DFT results

monoclinic Li$_{2}$SO$_{4}$; HSE06, of the electrons alone, at long wavelengths; birefringence magnitude 0.009; refractive index (RI) 1.461; vs experiment: size of the birefringence 0.01 (at 589 nm), refractive index 1.465 (at 589 nm, sodium D line)
ordered Cd$_{0.2}$Zn$_{0.8}$Se [I$\bar{4}$]; HSEsol, of the electrons alone, at long wavelengths; birefringence magnitude 0.002; refractive index (RI) 2.487